Calculated properties

crystal	space group	case	theory	calculated energy band gap [eV]	lab value
RuMg	No. 187	-	LDA	0.00	-
ordered Sr0.5Ca1.5ZnN2	No. 38	-	LDA	0.66	-
HfVN2	R3m	-	rVV10	0.00	-
TlYTe2	No. 166	-	PBE0@PBE	1.49	-
zinc-blende InP	F-43m	-0.5% uniaxial strain along [111]	PBEsol	0.54	unstrained InP (cubic (-43m), F-43m): band gap = 1.35 eV
InAl2P2As	No. 119	biaxially strained by +1.5% in the (001) plane	PBE+D3(BJ)	1.51	-
SiSe2	I-42d	-	HSE03	3.04	SiSe2 (phase not stated): band gap = 2.4 eV
CaF2	No. 225	-	MS2	7.62	band gap = 12.6 eV
zincblende AlP	-	biaxially strained by +2% in the (001) plane	RPBE	1.56	unstrained AlP (cubic, F-43m): band gap = 2.42 eV
rock-salt KCl	Fm-3m	-	LDA	4.85	band gap = 8.7 eV (rock salt, mostly low-temperature values)
rutile GeO2	No. 136	-	r2SCAN	2.34	band gap = 4.68 eV (rutile, 10 K, optical absorption)
luzonite-type In0.25Ga0.75P	-	-	LDA	1.19	-
GaBPSb	P3m1	-	GLLB-SC	1.05	-
GaCu	No. 156	-	r2SCAN	0.00	-
In2NAs	P-4m2	-	HSE06	0.00	-
ordered Zn0.25Cd0.75Se	No. 215	-	GLLB-SC	1.61	-
ZnO	No. 216	-	GW (G0W0 from PBE)	1.81	band gap = 3.27 eV (zinc blende)
rocksalt LaP	No. 225	pressure: 6 GPa	LDA	0.00	-
KYO2	No. 166	-	PBEsol	3.97	-
zincblende BP	No. 216	-	GW (G0W0 from PBE)	1.96	band gap = 2.1 eV
D022 TaAl3	No. 139	-	vdW-DF-C09	0.00	band gap = 0 eV (metallic, no gap)
C	No. 227	-	GW (G0W0 from PBE)	5.44	band gap = 5.48 eV (diamond, 0 K)
sphalerite (ZnS)	-	-	GW (G0W0 from PBE)	3.37	band gap = 3.54 eV (zincblende, 300 K, direct)
2H-SnS2	No. 164	uniaxial [1-100] strain of -2.25%	PBEsol+D3	0.75	unstrained SnS2 (hexagonal, P-3m1): band gap = 2.3 eV